Compound, Space group, Case, measured, Method, Result
ordered MgHfSb0.5As0.5, "Cmcm, orthorhombic", -1% biaxial strain parallel to (001), -, r²SCAN, mean density of states in a window of roughly ±0.4 eV centred on EF 0.407 states/eV per atom; energy difference ΔE with respect to the unstrained lattice 2.811 meV atom⁻¹; half-trace of the in-plane stress tensor (compression negative) -2.145 GPa
L12 NbCo3, Pm-3m, +1.6% uniaxial strain along [001], -, LDA+SOC, mean density of states in a window of roughly ±0.2 eV centred on EF 1.089 states/eV per atom; average electron speed at the Fermi level 2.486 10⁵ m/s
intermetallic LuAu2, "P6/mmm, hexagonal", +1.2% [0001] uniaxial strain, -, PET-OMat-S (machine-learned potential), volume per atom 21.2 Å³/atom
Fe3Si, Fm-3m, -2.4% uniaxial strain along [001], unstrained Fe3Si (Fm-3m): saturation moment per atom 1.2 μB (saturation magnetization), GGA-PBEsol, magnetic moment 1.16 μ_B/atom
Al2In2SbTe3, "Imm2, orthorhombic", -, -, PET-OMat-S (machine-learned potential), volume per atom 27.8 Å³/atom
Cu2HgGeS4, "P1, triclinic", -, Cu2HgGeS4 (I-42m): volume 19.84 Å³/atom (diffraction), GGA-PBEsol, volume per atom 19.8 Å³/atom
intermetallic Hf5RhNi4, "P4/mmm, tetragonal", -, -, MACE-MPA-0 (machine-learned potential), bulk modulus B0 144 GPa
intermetallic Mn4Co5, "I4/mmm, tetragonal", +1.2% [100] uniaxial strain, -, HSE, mean density of states in a window of roughly ±0.2 eV centred on EF 0.220 states/eV per atom; spin polarization around the Fermi energy -7.36 %; largest atomic spin magnetic moment 3.788 Bohr magnetons
Sc6SeTe8, "P3m1, trigonal", -, -, CAM-B3LYP, theoretical bandgap energy 3.68 eV
lutetium copper cobalt phosphide LuCuCoP2, "I-4m2, tetragonal", -, -, GGA-PBEsol, E_f -0.85 eV per atom
ordered Ba0.8Ca0.2O, "I4/m, tetragonal", -, -, MACE-MPA-0 (machine-learned potential), volume per atom 20.3 Å³/atom
CaNaAuGeS4, "C2, monoclinic", -4.5% biaxial strain parallel to (010), -, HSE, theoretical Eg^dir 2.545 eV; hole effective mass mh* harmonically averaged over directions 0.762 mₑ; half-trace of the in-plane stress tensor (compression negative) -3.878 GPa